Computed values

We ran rev-vdW-DF2 on orthorhombic SiSe2 (at 1 GPa) and found that its atomic volume is 25.9 Å^3/atom. Experimentally, SiSe2 (Ibam) at ambient pressure has a volume of 28.28 Å³/atom (diffraction).
When VSi4C5 in P3m1 is calculated with r2SCAN, the atomic volume is 10.6 Å^3/atom.
When BaAsF in Cmcm, orthorhombic (+1% biaxial strain in the (001) plane) is calculated with SG4, the atomic volume is 23.5 Å^3/atom.
When MgCuP in P4/nmm, tetragonal is calculated with HSE06, the atomic volume is 15.1 Å^3/atom.
When CrB2 in R-3m, rhombohedral is calculated with HSE06, the atomic volume is 7.6 Å^3/atom. When CrB2 (P6/mmm) is measured, the volume is 7.82 Å³/atom (diffraction).
We ran LDA on ordered AlP0.5Sb0.5 in R3m, rhombohedral and found that its atomic volume is 24.0 Å^3/atom.
When ordered Mg0.5Zn1.5GeO4 in R-3m, rhombohedral is calculated with WC, the atomic volume is 10.4 Å^3/atom.
We ran PBEsol on CoGe2 in Cmce, orthorhombic (+1.5% biaxial strain in the (001) plane) and found that its atomic volume is 14.3 Å^3/atom.
We ran PET-OMAD-S (machine-learned potential) on ordered In0.5Ga0.5P0.25As0.75 in R3m, rhombohedral (+3% biaxial strain in the (10-10) plane) and found that its atomic volume is 25.7 Å^3/atom.
When WGeSi in P-62m, hexagonal is calculated with PBEsol, the atomic volume is 15.1 Å^3/atom.
When Sr2CaO3 in P-3m1, trigonal (+1% biaxial strain in the (0001) plane) is calculated with rigid-ion Morse (force field), the atomic volume is 15.9 Å^3/atom.
When TiRh5 in Cmmm, orthorhombic (at 15 GPa) is calculated with optB88-vdW, the atomic volume is 13.6 Å^3/atom.